DFT results

1. Ni3 Sb2 Sn2 (C2/m): PET-OMat-S (machine-learned potential) volume 18.5 Å³ per atom
2. gamma-trigermanium tetranitride (Fd-3m): GGA-PBE volume 10.3 Å³ per atom
3. alpha-trisilicon tetranitride (P31c): PET-OMat-S (machine-learned potential) volume 10.7 Å³ per atom [lab value: volume = 10.49 Å³/atom (diffraction)]
4. S1 Sb4 Te5 (P-1): PBE+D3(BJ) volume 30.1 Å³ per atom
5. Al2 As3 Ga1 (P3m1): GGA-PBEsol volume 23.0 Å³ per atom
6. MgPt2Al (P21): GGA-PBEsol volume 15.1 Å³ per atom
7. potassium trichlorocadmate (KCdCl<sub>3</sub>) (Pm-3m): MACE-MPA-0 (machine-learned potential) volume 29.2 Å³ per atom
8. TaNb2P3 (P-6m2): GGA-PBE volume 16.0 Å³ per atom